With DFT (r2SCAN), we obtain for copper(I) tetrathiophosphate [#31] a band gap's slope at 300 K (by vibrations at a fixed lattice) of -0.43 meV/K, a band gap's zero point shift (by vibrations at a fixed lattice) of -110 meV and a band gap's shift at 300 K (by vibrations at a fixed lattice) of -183 meV.

Calculations on Al4B6O15 [#146] with DFT (r2SCAN) yield a band gap's slope at 300 K (by thermal expansion) of -0.04 meV/K, a band gap's zero point shift (by thermal expansion) of -28 meV and a band gap's shift at 300 K (by thermal expansion) of -31 meV.

With DFT (r2SCAN), we obtain for Ba3Te2Se [P-3m1] a band gap's slope at 300 K (by vibrations at a fixed lattice) of -0.41 meV/K, a band gap's zero point shift (by vibrations at a fixed lattice) of -83 meV and a band gap's shift at 300 K (by vibrations at a fixed lattice) of -174 meV.

With DFT (r2SCAN), we obtain for zinc-blende beryllium selenide [#216] a band gap's slope at 300 K of -0.29 meV/K, a band gap's zero point shift of -136 meV, a band gap's shift at 300 K of -182 meV, a band gap's change from 0 to 300 K of -46 meV and a mean electronic permittivity of 5.60. Experiment gives it an electronic permittivity of 6.1.

Calculations on anhydrite (calcium sulphate) with DFT (r2SCAN) yield a band gap's slope at 300 K (by vibrations at a fixed lattice) of -1.26 meV/K, a band gap's zero point shift (by vibrations at a fixed lattice) of -745 meV and a band gap's shift at 300 K (by vibrations at a fixed lattice) of -959 meV.

Calculations on Cu2SiSe3 [#9] with DFT (r2SCAN) yield a band gap's slope at 300 K of -0.25 meV/K, a band gap's zero point shift of -61 meV, a band gap's shift at 300 K of -105 meV, a band gap's change from 0 to 300 K of -44 meV and a mean electronic permittivity of 10.30.

Calculations on Ba3Ge2B6O16 [P-1] with DFT (r2SCAN) yield a band gap's slope at 300 K (by vibrations at a fixed lattice) of -1.32 meV/K, a band gap's zero point shift (by vibrations at a fixed lattice) of -827 meV and a band gap's shift at 300 K (by vibrations at a fixed lattice) of -1083 meV.

Calculations on post-titanite CaGe2O5 with DFT (r2SCAN) yield a band gap's slope at 300 K of -0.85 meV/K, a band gap's zero point shift of -670 meV, a band gap's shift at 300 K of -803 meV, a band gap's change from 0 to 300 K of -133 meV and a mean electronic permittivity of 3.60.

Calculations on strontium yttrium niobate [#14] with DFT (r2SCAN) yield a band gap's slope at 300 K (by vibrations at a fixed lattice) of -0.57 meV/K, a band gap's zero point shift (by vibrations at a fixed lattice) of -588 meV and a band gap's shift at 300 K (by vibrations at a fixed lattice) of -681 meV.

With DFT (r2SCAN), we obtain for Al6Ge5 [#167] a band gap's slope at 300 K (by thermal expansion) of -0.07 meV/K, a band gap's zero point shift (by thermal expansion) of -9 meV and a band gap's shift at 300 K (by thermal expansion) of -23 meV.

Calculations on PtIn6Ga2O8 [#225] with DFT (r2SCAN) yield a band gap's slope at 300 K (by thermal expansion) of -0.09 meV/K, a band gap's zero point shift (by thermal expansion) of -24 meV and a band gap's shift at 300 K (by thermal expansion) of -39 meV.

With DFT (r2SCAN), we obtain for Cu2ZnSiSeS3 [#8] a band gap's slope at 300 K of -0.38 meV/K, a band gap's zero point shift of -106 meV, a band gap's shift at 300 K of -171 meV, a band gap's change from 0 to 300 K of -65 meV and a mean electronic permittivity of 7.10.

With DFT (r2SCAN), we obtain for CuMg2InS4 [#121] a band gap's slope at 300 K of -0.58 meV/K, a band gap's zero point shift of -148 meV, a band gap's shift at 300 K of -258 meV, a band gap's change from 0 to 300 K of -110 meV and a mean electronic permittivity of 5.40.

With DFT (r2SCAN), we obtain for zinc dioxide [#205] a band gap's slope at 300 K (by vibrations at a fixed lattice) of -0.84 meV/K, a band gap's zero point shift (by vibrations at a fixed lattice) of -917 meV and a band gap's shift at 300 K (by vibrations at a fixed lattice) of -1027 meV.

With DFT (r2SCAN), we obtain for BaCuScTe3 [Cmcm] a band gap's slope at 300 K (by thermal expansion) of 0.19 meV/K, a band gap's zero point shift (by thermal expansion) of 15 meV and a band gap's shift at 300 K (by thermal expansion) of 65 meV.

With DFT (r2SCAN), we obtain for AgZn2AlTe4 [#121] a band gap's slope at 300 K of -0.36 meV/K, a band gap's zero point shift of -54 meV, a band gap's shift at 300 K of -131 meV, a band gap's change from 0 to 300 K of -77 meV and a mean electronic permittivity of 7.80.

Calculations on Ti3O3N2 [Cmcm] with DFT (r2SCAN) yield a band gap's slope at 300 K of -0.03 meV/K, a band gap's zero point shift of -253 meV, a band gap's shift at 300 K of -245 meV, a band gap's change from 0 to 300 K of 8 meV and a mean electronic permittivity of 7.70.

Calculations on chalcopyrite AgInS2 [I-42d] with DFT (r2SCAN) yield a band gap's slope at 300 K (by vibrations at a fixed lattice) of -0.05 meV/K, a band gap's zero point shift (by vibrations at a fixed lattice) of -61 meV and a band gap's shift at 300 K (by vibrations at a fixed lattice) of -53 meV.

With DFT (r2SCAN), we obtain for InAlSb2 [#122] a band gap's slope at 300 K (by vibrations at a fixed lattice) of -0.30 meV/K, a band gap's zero point shift (by vibrations at a fixed lattice) of -29 meV and a band gap's shift at 300 K (by vibrations at a fixed lattice) of -100 meV.

Calculations on GaAlSb2 [#115] with DFT (r2SCAN) yield a band gap's slope at 300 K of -0.29 meV/K, a band gap's zero point shift of -39 meV, a band gap's shift at 300 K of -101 meV, a band gap's change from 0 to 300 K of -62 meV and a mean electronic permittivity of 12.40.

With DFT (r2SCAN), we obtain for MgZnSe2 [#26] a band gap's slope at 300 K (by vibrations at a fixed lattice) of -0.59 meV/K, a band gap's zero point shift (by vibrations at a fixed lattice) of -102 meV and a band gap's shift at 300 K (by vibrations at a fixed lattice) of -232 meV.

Calculations on Ag2O3 [Fdd2] with DFT (r2SCAN) yield a band gap's slope at 300 K of -0.28 meV/K, a band gap's zero point shift of -83 meV, a band gap's shift at 300 K of -133 meV, a band gap's change from 0 to 300 K of -50 meV and a mean electronic permittivity of 11.40.

Calculations on alpha-strontium monoaluminate with DFT (r2SCAN) yield a band gap's slope at 300 K (by vibrations at a fixed lattice) of -1.17 meV/K, a band gap's zero point shift (by vibrations at a fixed lattice) of -626 meV and a band gap's shift at 300 K (by vibrations at a fixed lattice) of -839 meV.

Calculations on chalcopyrite copper aluminium diselenide with DFT (r2SCAN) yield a band gap's slope at 300 K of -0.32 meV/K, a band gap's zero point shift of -82 meV, a band gap's shift at 300 K of -138 meV, a band gap's change from 0 to 300 K of -56 meV and a mean electronic permittivity of 7.00. As measured, CuAlSe2 (I-42d) has an electronic permittivity of 6.3 (chalcopyrite, from refractive index squared).

Calculations on Ga3AlP4 [P-43m] with DFT (r2SCAN) yield a band gap's slope at 300 K (by vibrations at a fixed lattice) of -0.32 meV/K, a band gap's zero point shift (by vibrations at a fixed lattice) of -75 meV and a band gap's shift at 300 K (by vibrations at a fixed lattice) of -135 meV.

With DFT (r2SCAN), we obtain for CaMg5S6 [C2/m] a band gap's slope at 300 K of -0.63 meV/K, a band gap's zero point shift of -227 meV, a band gap's shift at 300 K of -330 meV, a band gap's change from 0 to 300 K of -103 meV and a mean electronic permittivity of 4.90.

With DFT (r2SCAN), we obtain for aluminium tetraoxycarbide [#36] a band gap's slope at 300 K of -0.70 meV/K, a band gap's zero point shift of -708 meV, a band gap's shift at 300 K of -817 meV, a band gap's change from 0 to 300 K of -109 meV and a mean electronic permittivity of 3.10.

With DFT (r2SCAN), we obtain for MgCdSe2 [#160] a band gap's slope at 300 K of -0.61 meV/K, a band gap's zero point shift of -98 meV, a band gap's shift at 300 K of -235 meV, a band gap's change from 0 to 300 K of -137 meV and a mean electronic permittivity of 5.20.

With DFT (r2SCAN), we obtain for LiAlP2S6 [#15] a band gap's slope at 300 K (by vibrations at a fixed lattice) of -0.63 meV/K, a band gap's zero point shift (by vibrations at a fixed lattice) of -246 meV and a band gap's shift at 300 K (by vibrations at a fixed lattice) of -351 meV.

With DFT (r2SCAN), we obtain for chalcopyrite copper aluminum sulfide [#122] a band gap's slope at 300 K (by vibrations at a fixed lattice) of -0.31 meV/K, a band gap's zero point shift (by vibrations at a fixed lattice) of -97 meV and a band gap's shift at 300 K (by vibrations at a fixed lattice) of -154 meV.

Calculations on dolomite (calcium magnesium dicarbonate) with DFT (r2SCAN) yield a band gap's slope at 300 K of -1.30 meV/K, a band gap's zero point shift of -1139 meV, a band gap's shift at 300 K of -1350 meV, a band gap's change from 0 to 300 K of -211 meV and a mean electronic permittivity of 2.70.

Calculations on 3R-MoS2 [R3m] with DFT (r2SCAN) yield a band gap's slope at 300 K (by vibrations at a fixed lattice) of -0.19 meV/K, a band gap's zero point shift (by vibrations at a fixed lattice) of -45 meV and a band gap's shift at 300 K (by vibrations at a fixed lattice) of -78 meV.